Simulation summary

We ran r²SCAN on the (101) surface of Ti5SiSb2 (I4/mcm) and found that its electron work function is 3.8 eV.
When Gd3Pd4(41-50) (R-3, rhombohedral) is calculated with r²SCAN, the electron work function is 3.3 eV.
When A15 V3As(221) is calculated with r²SCAN, the electron work function is 4.0 eV.
We ran r²SCAN on the (211) surface of PrAg2In (Fm-3m) and found that its electron work function is 3.5 eV.
We ran r²SCAN on Hf2Zn(110) (I4/mmm, tetragonal) and found that its electron work function is 4.3 eV.
When Mg2CoZn3(21-31) (R-3m, rhombohedral) is calculated with r²SCAN, the electron work function is 3.9 eV.
We ran r²SCAN on Heusler Co2TiSn(221) and found that its electron work function is 3.8 eV.
When AlTiN2(10-14) (R-3m, rhombohedral) is calculated with r²SCAN, the electron work function is 2.7 eV.
When Hf2NiGa3(12-32) (R-3m, rhombohedral) is calculated with r²SCAN, the electron work function is 4.0 eV.
When Ti5Si4(302) (P4_12_12, tetragonal) is calculated with r²SCAN, the electron work function is 4.4 eV.
We ran r2SCAN+rVV10 on Nd2RuAl3(11-20) (P6_3/mmc, hexagonal) and found that its electron work function is 3.5 eV.
We ran r²SCAN on the (001) surface of Zr2Ni6Cu (C2/m) (no spin) and found that its electron work function is 4.8 eV.
We ran r²SCAN on Sc4InN3(10-10) (P6_3/mmc, hexagonal) and found that its electron work function is 3.0 eV.
We ran r²SCAN on the (203) surface of TiNb4Mo3 (P4/mmm) and found that its electron work function is 3.8 eV.
We ran r²SCAN on Ti6Ga2C(20-21) (P-3m1, trigonal) and found that its electron work function is 4.0 eV.
When HfZr5N5(101) (C2/m, monoclinic) is calculated with r²SCAN, the electron work function is 2.5 eV.
We ran r2SCAN+rVV10 on Y3Te2Se2(001) (C2/m, monoclinic) and found that its electron work function is 4.0 eV.
We ran r²SCAN on Zr5Al3(111) (I4/mcm, tetragonal) and found that its electron work function is 3.9 eV. Measurements on Zr5Al3 (phase not stated) find a work function of 3 eV (1550 K, approximate).
When the (112) surface of ZrNbSi (Pnma) is calculated with r²SCAN, the electron work function is 3.9 eV.
We ran r²SCAN on Y2Pt(112) (Pnma, orthorhombic) and found that its electron work function is 3.4 eV.
We ran r²SCAN on MnP-type IrSi(010) and found that its electron work function is 4.9 eV. Experimentally, IrSi (Pnma) has a work function of 5.08 eV (photoemission in UHV).
When Tb3Ag3Ga8(012) (Immm, orthorhombic) is calculated with r²SCAN, the electron work function is 3.9 eV.
We ran r²SCAN on Ce5Nb2O12(11-1) (C2/m, monoclinic) and found that its electron work function is 2.5 eV.
We ran r2SCAN+rVV10 on Na7Cd5(111) (C2/m, monoclinic) and found that its electron work function is 2.6 eV.
We ran r²SCAN on TbPt2Cu3(20-21) (P6/mmm, hexagonal) and found that its electron work function is 4.0 eV.
When Co2Al5(11-20) (P6_3/mmc, hexagonal) (ISPIN = 1) is calculated with r²SCAN, the electron work function is 4.3 eV.
When Zr2Ag3(105) (P4/nmm, tetragonal) is calculated with r²SCAN, the electron work function is 4.0 eV.
We ran r²SCAN on CaCu10Zn2(100) (Fmmm, orthorhombic) and found that its electron work function is 4.0 eV.
We ran r²SCAN on delta-FeAl3Si2(010) (Pbcn, orthorhombic) (ISPIN = 1) and found that its electron work function is 4.3 eV.
When TbDy2Ru(100) (Pnma, orthorhombic) is calculated with r²SCAN, the electron work function is 2.8 eV.
We ran r²SCAN on Y4ZnS2(023) (Cmcm, orthorhombic) and found that its electron work function is 3.2 eV.
When MoPd2(013) (Immm, orthorhombic) is calculated with r2SCAN+rVV10, the electron work function is 4.8 eV.